At the vdW-DF-cx level, B1 barium sulfide shows a V/N of 32 Å^3/atom. When it is measured, the volume is 32.58 Å³/atom (diffraction).
According to DFT (r2SCAN), CaAlSiN3 (Cc) has a V/N of 12 Å^3/atom.
At the vdW-DF2 level, Bi2Mo3O12 (P21/c) (remark: it relaxed far from the starting structure) shows a V/N of 16 Å^3/atom. When it is measured, the volume is 14.13 Å³/atom (296 K, diffraction).
According to r2SCAN+rVV10, Ti5Si3 (P63/mcm) has a V/N of 15 Å^3/atom. Experiment gives it a volume of 15.57 Å³/atom (diffraction).
At the BLYP level, B6 Br1 K3 O10 (R3m, #160) shows a V/N of 14 Å^3/atom. As measured, it has a volume of 13.08 Å³/atom (293 K, diffraction).
According to vdW-DF2, rock-salt YbSe (Fm-3m) has a V/N of 28 Å^3/atom. In the lab, it shows a volume of 26.09 Å³/atom (diffraction).
At the BEEF-vdW level, Cu2 La1 (P6/mmm, #191) shows a V/N of 22 Å^3/atom. When it is measured, the volume is 20.81 Å³/atom (diffraction).
At the SCAN level, Pt3 Ta1 (P21/m, #11) shows a V/N of 15 Å^3/atom. Measurements on it find a volume of 15.35 Å³/atom (diffraction).
According to r2SCAN, at 300 K with vibrations, B31 nickel monosilicide has a V/N of 12 Å^3/atom. When it is measured, the volume is 12.15 Å³/atom (diffraction).
At the revPBE level, tetragonal SrC2 (I4/mmm) shows a V/N of 20 Å^3/atom. In the lab, it shows a volume of 19.09 Å³/atom (diffraction).
At the r2SCANh level, B11 ZrAg (P4/nmm) shows a V/N of 20 Å^3/atom. In the lab, it shows a volume of 19.85 Å³/atom (diffraction).
According to DFT (PBEsol), B1 yttrium nitride has a V/N of 14 Å^3/atom. In the lab, it shows a volume of 14.65 Å³/atom (diffraction).